Compound, Symmetry, System, Functional, Remark, Result, experimental value
3C-SiC, -, "neutral silicon-on-carbon antisite (Si(C)), calculated in a cell of 54 atoms", LDA, -, calculated largest spacing between adjacent energy levels near the Fermi level 0.613 eV; calculated gap between the highest occupied and lowest unoccupied levels 0.613 eV, "undoped SiC (β (cubic, diamond-type), F-43m): band gap = 2.2 eV"
GeBiSb3Te7, "P3m1, #156", "neutral missing tellurium atom (v(Te)) (site 6 of 7), calculated in a cell of 36 atoms", r²SCAN+rVV10, -, calculated largest spacing between adjacent energy levels near the Fermi level 0.239 eV; calculated gap between the highest occupied and lowest unoccupied levels 0.239 eV, -
MgCd2ZnO4, "P3m1, #156", "neutral missing oxygen atom (v(O)) (next to 4 Cd), calculated in a cell of 32 atoms", HSE06@PBE, -, calculated largest spacing between adjacent energy levels near the Fermi level 2.413 eV; calculated gap between the highest occupied and lowest unoccupied levels 2.413 eV, -
CaMgF4, "P4/mmm, #123", "bismuth substitutional on calcium (Bi(Ca)), substitution level 1/4", PBE, -, calculated largest spacing between adjacent energy levels near the Fermi level 4.642 eV; calculated gap between the highest occupied and lowest unoccupied levels 0.000 eV, -
HfO2, "P4_2/nmc, #137", "fluorine substitutional on oxygen (F(O)), 25% F substitution", WC, doubtful, calculated largest spacing between adjacent energy levels near the Fermi level 4.010 eV, undoped HfO2 (phase not stated): band gap = 5.68 eV (approximate value)
Hf3ZrO8, "Pmm2, #25", "silicon substitutional on hafnium (Si(Hf)) (site 2 of 2), substitution level 1/6", HSE06@PBE, -, calculated largest spacing between adjacent energy levels near the Fermi level 6.132 eV; calculated gap between the highest occupied and lowest unoccupied levels 6.132 eV, -
InSbSTe2, R3m, "P substituting for Te (next to 3 Sb), 1 in 14", r²SCAN+D3(BJ), -, calculated largest spacing between adjacent energy levels near the Fermi level 0.415 eV; calculated gap between the highest occupied and lowest unoccupied levels 0.000 eV, -
Sb2SeTe2, C2/m, -, r²SCAN+D4, -, calculated largest spacing between adjacent energy levels near the Fermi level 0.365 eV; calculated gap between the highest occupied and lowest unoccupied levels 0.365 eV, "Sb2SeTe2 (R-3m): band gap = 0.34 eV (296 K, optical transmission)"